Computed values

We ran r2SCAN+rVV10 on Bi1 Te3 Y1 (R-3m, rhombohedral) and found that its density is 6.46 g/cm³, its energy above competing phases is 41 meV/atom and its cohesive energy is 3.82 eV/atom. Experiment gives Bi1 Te3 Y1 (Bi2Te2S type, R-3m) a density of 6.78 g/cm³ (directly measured density).
We ran r2SCAN meta-GGA on m-lithium metazirconate and found that its density is 4.19 g/cm³, its energy above competing phases is -18 meV/atom and its cohesive energy is 5.85 eV/atom. As measured, it has a density of 4.15 g/cm³.
When Co4 Fe3 Si1 (P4/nmm, tetragonal) is calculated with r2SCAN meta-GGA, the density is 7.99 g/cm³, the energy above competing phases is 6 meV/atom, the cohesive energy is 5.01 eV/atom and the states at Fermi level is 0.25 per eV per atom.
We ran an optimally tuned hybrid (PBE-based) on KLiMoO4 (P213) and found that its tuned share of exact exchange at short range is 30.2 % and its spread of the Wannier function that it's tuned on is 3.10 Å².
We ran r2SCAN+rVV10 on K4Ba7Te8 (C2/m) and found that its formation energy is -1.69 eV/atom.
When rutile manganese dioxide is calculated with r2SCAN+rVV10, the theoretical band gap is 1.03 eV. In experiments on MnO2 (P42/mnm), the band gap is 0.26 eV (powder).
We ran DFT (PBE) on C2 Ca1 O5 (Fdd2, orthorhombic) and found that its net magnetic moment is 0.00 μB/atom.
When indium(I) iodide (Cmcm, orthorhombic) is calculated with r2SCAN meta-GGA, the electronic permittivity by r2SCAN is 8.20. Experimentally, it has an electronic permittivity of 7.7.
When H5 Rb2 Rh1 (P42nm, tetragonal) is calculated with r2SCAN meta-GGA, the net magnetic moment is 0.00 μB/atom.
When F5 O2 Pb2 V1 (P-1, triclinic) is calculated with DFT (PBE), the volume is 15.3 Å³/atom. When it is measured, the volume is 14.36 Å³/atom (100 K, diffraction).
When Cl1 Eu1 H1 O1 (R3m, rhombohedral) is calculated with r2SCAN+U, with Eu²⁺ and U = 5 eV, the band gap with the 4f electrons by r2SCAN+U is 2.68 eV.
When Br1 Cl3 Ge2 Y4 (P3m1, trigonal) is calculated with HSEsol, the theoretical band gap is 0.38 eV.
When Au1 K1 S1 (Cmcm, orthorhombic) is calculated with HSEsol, the formation energy is -0.80 eV/atom.
When N1 Nb1 Se1 (Pmmn, orthorhombic) is calculated with r2SCAN meta-GGA, the volume is 19.4 Å³/atom.
We ran r2SCAN+U on vanadyl molybdate (P4/n, tetragonal) and found that its largest atomic moment is 0.37 μB, its magnetisation is 0.00 T and its lead of parallel spins over the best other order is -29 meV per magnetic atom. In the lab, it shows an ordered moment of 0.41 μB (for V, 2 K, neutron powder diffraction).
We ran r2SCAN meta-GGA on La2 Pb1 Pd2 (P4/mbm, tetragonal) and found that its density is 9.16 g/cm³, its energy above competing phases is -40 meV/atom, its cohesive energy is 4.68 eV/atom and its states at Fermi level is 0.54 per eV per atom.
We ran HSE06 hybrid DFT on sodium orthothioborate (C2/c, monoclinic) and found that its theoretical band gap is 3.64 eV.
We ran r2SCAN+rVV10 on Ca4 Cd1 S4 Zn1 (I4/mmm, tetragonal) and found that its density is 3.28 g/cm³, its cohesive energy is 4.19 eV/atom and its states at Fermi level is 0.097 per eV per atom.
We ran r2SCAN meta-GGA on B1 Fe3 Mn1 (Pm-3m, cubic) and found that its largest atomic moment is 3.85 μB, its magnetisation is 2.25 T, its size of the spin polarisation at Fermi level is 41 % and its lead of parallel spins over the best other order is 62.4 meV per magnetic atom.
We ran r2SCAN meta-GGA on Be1 Si1 Y1 (P63/mmc, hexagonal) and found that its shear modulus is 88.8 GPa and its Young's modulus is 205 GPa.
We ran r2SCAN+U fit to orders, Monte Carlo on Co1 F4 Li1 (P21/c, monoclinic) and found that its Néel temperature by the fit to orders is 119 K. Measurements on it find a Néel temperature of 150 K (by neutron diffraction, on a powder).
When Cl6 Fe1 Nb1 (C2, monoclinic) is calculated with r2SCAN+U (remark: the magnetic order is undecided), the largest atomic moment is 3.56 μB, the magnetisation is 0.00 T and the lead of parallel spins over the best other order is -8 meV per magnetic atom.
When Cl1 Mo1 O4 Tb1 (C2/m, monoclinic) is calculated with HSE06 hybrid DFT (remark: 4f levels left out), the theoretical band gap is 3.87 eV.
We ran r2SCAN meta-GGA on Al1 B1 Cd1 O4 (I-4, tetragonal) and found that its net magnetic moment is 0.00 μB/atom.